Calculated properties

monoclinic Ca2Cu4Se3S [No. 8] by hybrid DFT (HSE06) -> heat of formation -1.1 eV atom⁻¹
monoclinic InWN3 [No. 11] by hybrid DFT (HSE06) (remark: doubtful: it includes the strain energy of another functional's geometry) -> heat of formation 0.0 eV atom⁻¹
tetragonal TiWMo2Si8 [No. 123] by hybrid DFT (HSE06) -> heat of formation -0.5 eV atom⁻¹
triclinic Sc2TaNbO8 [No. 2] by hybrid DFT (HSE06) -> heat of formation -3.3 eV atom⁻¹
monoclinic MgCdSe2 [No. 8] by r²SCAN-L -> heat of formation -1.0 eV atom⁻¹
tetragonal WPdNi2 [No. 119] by DFT (LDA) -> heat of formation -0.1 eV atom⁻¹
rhombohedral Ga3Al2N2As3 [No. 160] by DFT-PBEsol -> heat of formation -0.2 eV atom⁻¹
hexagonal Ti2RuNiAl2 [No. 187] by SevenNet-l3i5 (machine-learned potential) -> heat of formation -0.6 eV atom⁻¹
Ti2CrN [P-3m1] by DFT-PBEsol -> heat of formation -0.8 eV atom⁻¹
rhombohedral ZrTaFeAl3 [No. 160] by DFT (r2SCAN) -> heat of formation -0.4 eV atom⁻¹
orthorhombic ScRhPtPd [No. 47] by hybrid DFT (HSE06) -> heat of formation -1.0 eV atom⁻¹
tetragonal BeCdSe2 [No. 115] by r²SCAN+D4 -> heat of formation -0.8 eV atom⁻¹
Ni2InF8 [C2/m] by r²SCAN+rVV10 (remark: not the ground state) -> heat of formation -2.3 eV atom⁻¹
tetragonal NbPd6Zn [No. 123] by hybrid DFT (HSE06) (remark: doubtful: it includes the strain energy of another functional's geometry) -> heat of formation -0.6 eV atom⁻¹
hexagonal Zr6NiIn2 [No. 189] by DFT-PBEsol -> heat of formation -0.3 eV atom⁻¹
Pd4Si3Ge [Pm] by DFT (LDA) (remark: doubtful: it includes the strain energy of another functional's geometry) -> heat of formation -0.6 eV atom⁻¹
trigonal Cs3FBr2 [No. 164] by BLYP -> heat of formation -2.1 eV atom⁻¹
AgAuHgSiSeTe3 [P1] by DFT (LDA) (remark: doubtful: it includes the strain energy of another functional's geometry) -> heat of formation -0.1 eV atom⁻¹
MgYIr4 [F-43m] by PET-MAD-S 1.6 (machine-learned potential) -> heat of formation -0.6 eV atom⁻¹
monoclinic La2YLuPSbBi2 [No. 6] by DFT (r2SCAN) -> heat of formation -1.3 eV atom⁻¹
tetragonal magnesium selenide (MgSe) [No. 136] by DFT-PBEsol -> heat of formation -1.2 eV atom⁻¹ [observed: MgSe (Fm-3m): formation enthalpy = -293 kJ/mol (powder, tabulated experimental enthalpy)]
hexagonal gallium selenide (GaSe) [No. 194] by DFT (LDA) -> heat of formation -0.3 eV atom⁻¹ [observed: GaSe (phase not stated): formation enthalpy = -38 kcal/mol (298 K)]
monoclinic CrIr2 [No. 12] by DFT (r2SCAN) -> heat of formation -0.1 eV atom⁻¹
LuAl2N3 [Imm2] by PET-OMat-S+D3(BJ) (machine-learned potential) -> heat of formation -1.5 eV atom⁻¹
Mg2SnGeO6 [C2/m] by SCAN+rVV10 -> heat of formation -2.3 eV atom⁻¹
InNiSb [F-43m] by DFT-PBEsol -> heat of formation -0.2 eV atom⁻¹
tetragonal BeCu2 [No. 139] by DFT-PBEsol -> heat of formation -0.1 eV atom⁻¹
orthorhombic La2Au3Sb [No. 25] by DFT (r2SCAN) -> heat of formation -1.0 eV atom⁻¹
orthorhombic CuPtAl2 [No. 47] by DFT (LDA) -> heat of formation -0.6 eV atom⁻¹
HfSi4C5 [Cm] by DFT-PBEsol -> heat of formation 0.5 eV atom⁻¹
monoclinic NaPS [No. 11] by DFT (LDA) -> heat of formation -0.7 eV atom⁻¹
TiTaCu2Ge4 [P4mm] by r²SCAN-L (remark: doubtful: it includes the strain energy of another functional's geometry) -> heat of formation -0.2 eV atom⁻¹